Simulation summary

[PBE] Zr2N2O (I4/mmm): volume per atom = 18 Å^3/atom
[PBEsol] rock-salt InN (Fm-3m): bulk modulus = 179 GPa [experiment: bulk modulus = 170 GPa]
[PBEsol] CaLu2CrO6 (R-3), keeping the CaLa2CrO6 lattice: nearest-neighbor distance averaged over all atoms = 2.040 Å, mean Lu-site bond distance (CN = 6) = 2.263 Å
[HSE06] orthorhombic perovskite BaTiO3: calculated direct band gap = 3.936 eV [experiment: BaTiO3 (tetragonal, P4mm): smallest direct gap = 3.13 eV (single crystal, 298 K, from k^2 extrapolation, optical absorption edge)]